Computed values

We ran HLE17 on monoclinic C<sub>5</sub>FeO<sub>5</sub> (space group No. 15) (under 1.5 GPa) (remark: doubtful) and found that its harmonic mean of the directional hole effective masses is 7.884 m_e. When LaBr3 (P63/m) is measured, the band gap is 5.9 eV. When hexagonal LaBr<sub>3</sub> (space group No. 194) is calculated with LAK, the calculated minimum direct band gap is 3.022 eV.